Simulation summary

Measurements on unstrained SnO2 (P42/mnm) find a shear modulus of 101.7 GPa, a Young's modulus of 263 GPa (298 K) and a C11 of 261.7 GPa (single crystal). Measurements on unstrained SnO2 (cassiterite (rutile structure), P42/mnm) find a C12 of 177.2 GPa (298 K). Within PBEsol, rutile SnO2 [P42/mnm] (-2.4% biaxial strain in the (001) plane) is found to have a harmonic mean of the directional hole effective masses of 1.370 m_0, a Hill-averaged shear modulus GH of 85.63 GPa, a modulus of elasticity (Hill average) of 227.4 GPa, an elastic modulus C11 of 254.3 GPa and an elastic modulus C12 of 206.0 GPa. tantalum arsenide [P-62m] was studied in PBE, where its electronic density of states near the Fermi level (within about 0.2 eV) equals 0.371 states/eV per atom.